Simulation summary

At the r2SCAN meta-GGA level, Ir3Nb (Pm-3m, #221) shows a mean energy of a set of vacancies of 2.82 eV. At the r2SCAN+rVV10 level, the (210) surface of ordered Cd0.5Zn0.5Te (Pna21, #33) shows a surface energy of 0.37 J/m2. At the r2SCAN meta-GGA level, Pb2O3 (R-3, #148) shows a shear modulus of 19 GPa and a Young's modulus of 49 GPa. At the r2SCAN+rVV10 level, Ca2Mg4AsP3 (P-3m1) shows a density of 2.63 g/cm³, an energy above competing phases of 3 meV/atom and a cohesive energy of 3.68 eV/atom. According to r2SCAN+rVV10, CH2BPS (P3m1) has a density of 2.03 g/cm³ and a cohesive energy of 4.34 eV/atom. According to r2SCAN meta-GGA, the (0001) surface of Ti3C2O2 (R-3m, #166) has a surface energy of 0.04 J/m2. In the lab, VK3O4 (I-42m) shows a volume of 17.82 Å³/atom (diffraction). At the r2SCAN meta-GGA level, VK3O4 (P213, #198) shows a volume of 17.6 Å³/atom. According to r2SCAN, harmonic, TiGe (Pnma) has a lowest optical phonon at Γ (negative if imaginary) by r2SCAN of 107 cm⁻¹, a highest phonon at Γ without the LO shift by r2SCAN of 303 cm⁻¹, a lowest phonon among the waves that double the cell (negative if imaginary) by r2SCAN of 76 cm⁻¹, a most imaginary phonon (negative, or 0 if there is none) by r2SCAN of 0 cm⁻¹, a top of the phonon spectrum by r2SCAN of 307 cm⁻¹ and a mean phonon frequency by r2SCAN of 210 cm⁻¹. According to r2SCAN+rVV10, Sn3Se4 (R-3m, #166) has a volume of 26.4 Å³/atom. At the r2SCAN meta-GGA level, Sn5Zn2Te8 (R-3m, #166) shows a volume of 31.9 Å³/atom. At the r2SCAN+rVV10 level, In2SeS2 (R-3m, #166) shows a density of 5.31 g/cm³, an energy above competing phases of 32 meV/atom and a cohesive energy of 3.54 eV/atom. At the r2SCAN+U level, HfMnLi2O4 (P4122, #91) shows a bulk modulus of 112 GPa. At the r2SCAN meta-GGA level, Sr2AgReO6 (P21/c) shows a bulk modulus of 101 GPa. At the r2SCAN meta-GGA level, Co8Ta5Ti3Li3Si8 (R3m, #160) shows a shear modulus of 121 GPa and a Young's modulus of 301 GPa. At the r2SCAN meta-GGA level, InBF4 (Pnma, #62) shows a density of 3.62 g/cm³, an energy above competing phases of -97 meV/atom and a cohesive energy of 4.71 eV/atom. According to r2SCAN meta-GGA, GaCo3Y2 (P63/mmc, #194) has a largest atomic moment of 1.76 μB, a magnetisation of 0.47 T, a size of the spin polarisation at Fermi level of 57 % and a lead of parallel spins over the best other order of 7 meV per magnetic atom. According to the study of doping limits (r2SCAN, against HSE06's band edges), M-type LuTaO4 (C2/c) has a n-type doping limit below the conduction-band bottom of 0.53 eV and a p-type doping limit above the valence-band top of 1.24 eV. According to r2SCAN, with a whole hole, La27BaAs26 (Pm-3m, #221) (element: As, hole: whole) has a first inflection of the As K edge with a whole hole of 11887.3 eV, a first peak of the As K edge with a whole hole of 11888.7 eV, a cross-section at the first peak of the As K edge with a whole hole of 0.0268 Mb and a tallest peak of the As K edge with a whole hole of 11888.7 eV. At the r2SCAN meta-GGA level, CuMo2SbO8 (C2/c) shows a net moment of 0.00 μB/atom. At the r2SCAN+rVV10 level, InBi4K5Se2S8 (R-3m, #166) shows a shear modulus of 26 GPa and a Young's modulus of 65 GPa. According to r2SCAN meta-GGA, an isolated Cu solute atom in T1-Mo5Si3 has a heat of solution of Cu of 0.33 eV, a heat of solution of Cu at saturation of 0.33 eV, a change of volume by one atom of Cu of 0.3 Å³ and an excess of the heat at saturation over that from the element of 0.00 eV. At the r2SCAN meta-GGA level, Mo14W (I4/m, #87) shows a bulk modulus of 276 GPa. At the a hybrid's calculation of manganese's light (HSE06 ΔSCF on r2SCAN+U's structure, scaled to measurement) level, GaZn2MgLiO5 (P21, #4) (ion: Mn2+) shows an energy of Mn²⁺'s emission of 2.29 eV. According to HSE06 hybrid DFT, Zn4PS2Br (Pmn21) has a calculated least direct gap of 2.75 eV and a density of 4.15 g/cm³. According to r2SCAN meta-GGA, IrOs4Ta2GeB2 (P4/mbm, #127) has a bulk modulus of 329 GPa. At the r2SCAN+rVV10 level, Pb2Zr3B4 (P-3m1, #164) shows a net moment of 0.00 μB/atom. According to r2SCAN, harmonic, Ta2Hg2O7 pyrochlore has a lowest optical phonon at Γ (negative if imaginary) by r2SCAN of 43 cm⁻¹, a highest phonon at Γ without the LO shift by r2SCAN of 904 cm⁻¹, a lowest phonon among the waves that double the cell (negative if imaginary) by r2SCAN of 41 cm⁻¹, a most imaginary phonon (negative, or 0 if there is none) by r2SCAN of 0 cm⁻¹, a top of the phonon spectrum by r2SCAN of 907 cm⁻¹ and a mean phonon frequency by r2SCAN of 302 cm⁻¹. According to r2SCAN, against HSE06's band edges, Ga replacing Ge in BeGeN2 (P21, #4) has a Ga's acceptor level above the valence-band top of 0.44 eV and a defect's deepest level, from the nearer band edge of 0.44 eV. According to r2SCAN meta-GGA, Sn15MoGe31Si16As (P1, #1) (remark: the magnetic order is undecided) has a net moment of 0.02 μB/atom. According to HSE06 hybrid DFT, Zn4Li13N7 (R3m, #160) has a calculated band gap of 1.63 eV. At the r2SCAN+U level, Ti6Sr2O13 (C2/m, #12) shows a density of 4.28 g/cm³ and an energy above competing phases of 16 meV/atom. At the r2SCAN meta-GGA level, La17Se24 (I-4) shows a density of 6.24 g/cm³, an energy above competing phases of 14 meV/atom, a cohesive energy of 5.43 eV/atom and a states at Fermi level of 0.67 per eV per atom.